| Formula | Space group | System | Theory | Remark | Result | measured |
|---|---|---|---|---|---|---|
| monoclinic C28H20N2O2S2 | No. 14 | at 0.5 GPa | r2SCAN+D3(BJ) | - | lattice constant c 17.03 Å; density 1.562 g/cm³; mean distance to the nearest neighbour 1.173 Å; shortest distance from C to its first shell of neighbours 1.079 Å; longest distance from C to its first shell of neighbours 1.510 Å; change in volume -3.324 % | - |
| rhombohedral Ga3AlSb2As2 | No. 160 | - | hybrid DFT (HSE06) | - | computed smallest direct gap 0.410 eV | - |
| monoclinic PtVS4 | No. 8 | spins parallel | rev-vdW-DF2 | - | lattice constant a 11.69 Å; lattice constant b 3.403 Å; lattice constant c 5.692 Å; density 5.578 g/cm³; mean distance to the nearest neighbour 2.332 Å | - |
| cubic AuTi3 | No. 221 | on the lattice of Ti3Cu | BLYP | without LO-TO splitting | top optical phonon 265 cm-1 | - |
| trigonal Ru3Nb3Ge2Si | No. 157 | - | DFT (PBEsol) | - | lattice constant a 6.458 Å; lattice constant c 3.712 Å; density 9.355 g/cm³; mean distance to the nearest neighbour 2.526 Å | - |
| triclinic Mg2SiGeP2As2 | No. 1 | P1 order with 58% unlike pairs | mBJ | - | hole mass (harmonic mean over directions) 0.385 m_e | - |
| monoclinic Ag4C4N4Te3S | No. 6 | +3% biaxial strain in the (001) plane | evGW0@r2SCAN | doubtful | extinction coefficient at 589 nm 0.000 | - |
| PbZrTi2O7 | P21/m | on the lattice of PbHf2ZrO7 | hybrid DFT (HSE06) | - | mean distance to the nearest neighbour 1.946 Å; mean distance from the Ti site to its 6 nearest neighbours 2.082 Å | - |
| HfMo2VN4 | Cm | - | N12 | doubtful: the cells may differ in a second way, such as a distortion that only some of them made, so their differences needn't come from the stated change | density of states within about 0.4 eV of the Fermi level 0.432 states/eV per atom | - |
| monoclinic AlGa7As2Sb6 | No. 6 | +0.8% biaxial strain in the (001) plane | DFT (r2SCAN) | - | longest distance from Sb to its first shell of neighbours 2.688 Å; strain normal to the (001) plane -0.692 % | - |
| L12 Fe3Ge | - | +1% uniaxial strain along [001] | DFT (PBEsol) | - | volume 11.5 Å³/atom | unstrained Fe3Ge (P63/mmc): volume = 12.21 Å³/atom (diffraction) |
| monoclinic VMgO2 | No. 12 | - | PBEsol+SOC | doubtful: the gap is so narrow that the bands may be crossed or inverted | computed band gap 0.02 eV | - |
| orthorhombic CTe2 | No. 64 | at 4 GPa | r2SCAN+D3(BJ) | - | volume 25.2 Å³/atom | - |
| monoclinic GeSe2 | No. 14 | - | r2SCAN+D3(BJ) | - | volume 28.2 Å³/atom | - |
| orthorhombic KCN | No. 59 | - | MACE-MPA-0 (machine-learned potential) | doubtful: it relaxed to a cell whose proportions differ from the given one's by over 8% | volume 23.0 Å³/atom | - |
| Ge7S6Se | R-3 | - | PET-MAD-S 1.6 (machine-learned potential) | - | elastic constant C44 39.36 GPa; Poisson's ratio (Hill average) 0.081; longitudinal speed of sound in a polycrystal 3.849 km/s; transverse speed of sound in a polycrystal 2.599 km/s; elastic Debye temperature 304.4 K | - |
| Pd5Cu3 | P4/mmm | - | DFT (r2SCAN) | - | energy of formation -0.09 eV/atom | - |
| FeAl | Pm-3m | +0.8% biaxial strain in the (111) plane | r2SCAN+SOC | doubtful: the run may have ended in a false, metastable or unconverged electronic or spin state | density of states within about 0.2 eV of the Fermi level 1.201 states/eV per atom; largest spin moment on one atom 1.896 μB; largest orbital moment on one atom, in size 0.072 μB | unstrained FeAl (Pm-3m): ordered moment = 0 μB (for Fe) |
| tetragonal Ag3Au4Pd | No. 139 | +1.2% biaxial strain in the (001) plane | DFT (r2SCAN) | - | density of states within about 0.2 eV of the Fermi level 0.284 states/eV per atom; energy relative to the unstrained cell 1.046 meV/atom; mean in-plane stress, positive in tension 0.767 GPa | - |
| rhombohedral VCu3Se2Te2 | No. 160 | - | DFT (LDA) | doubtful: it includes the strain energy of another functional's geometry | energy relative to the Cmm2 order 3.767 meV/atom | - |
| tetragonal SmOF | No. 129 | - | vdW-DF2 | - | largest spin moment on one atom 4.914 μB | - |
| tetragonal CHN | - | at 4 GPa | optB86b-vdW | doubtful | hole mass (harmonic mean over directions) 1.902 m_e | - |
| monoclinic P2S3 | No. 14 | - | rev-vdW-DF2 | - | hole mass (harmonic mean over directions) 1.203 m_e | - |
| orthorhombic Al2Cu2AgPt3 | No. 47 | - | DFT (PBEsol) | - | elastic Debye temperature 338.6 K | - |
| monoclinic In2F3 | No. 12 | - | evGW@r2SCAN | - | onset of strong absorption (10 per μm) 4.168 eV; reflectance at 589 nm 10.24 %; refractive index at 589 nm 1.942; extinction coefficient at 589 nm 0.000; refractive index at 193 nm 1.987; extinction coefficient at 193 nm 1.550 | - |
| rhombohedral BiBa2AsO6 | No. 148 | on the lattice of Ba2BiSbO6 | DFT (PBEsol) | - | mean electron mass 0.30 m_e | - |
| TaNb6 | I4/mmm | +1.6% biaxial strain in the (001) plane | DFT (PBEsol) | - | density of states within about 0.2 eV of the Fermi level 1.521 states/eV per atom; mean in-plane stress, positive in tension 3.225 GPa | - |
| WCo3Si4 | R3 | - | hybrid DFT (HSE06) | - | computed band gap 0.00 eV | - |
| rhombohedral CdMg3GeO6 | No. 160 | - | DFT (r2SCAN) | - | density of states within about 0.4 eV of the Fermi level 0.271 states/eV per atom | - |
| 2H-WTe2 | No. 194 | at 3 GPa | r2SCAN+rVV10 | - | mean electron mass 0.39 m_e | - |
| foordite (Nb2SnO6) | - | -3.6% uniaxial strain along [100] | revTPSS | - | computed band gap 1.65 eV | unstrained Nb2SnO6 (C2/c): band gap = 2.4 eV |
| monoclinic Al2Ru2Nd2C | No. 12 | - | HSE03 | - | computed band gap 0.00 eV | - |